{"compound": "hexagonal Al4SiC4", "system": "at 1.5 GPa", "method": "PET-OMAD-S+D3(BJ) (machine-learned potential)", "atomic volume [A^3/atom]": 11, "expt.": "Al4SiC4 (P63mc) at ambient pressure: volume 11.20 Å³/atom (298 K, diffraction)"}
{"compound": "Sb2Te3", "space_group": "R-3c", "method": "PBEsol", "atomic volume [A^3/atom]": 35, "expt.": "Sb2Te3 (R-3m): volume 31.97 Å³/atom (302 K, diffraction)"}
{"compound": "Ba2ScBiO6", "space_group": "R-3", "method": "HSE06", "atomic volume [A^3/atom]": 15}
{"compound": "rock-salt CdTe", "system": "-1.5% biaxial strain in the (111) plane", "method": "HSE06", "atomic volume [A^3/atom]": 28, "expt.": "unstrained CdTe (F-43m): volume 34.01 Å³/atom (diffraction)"}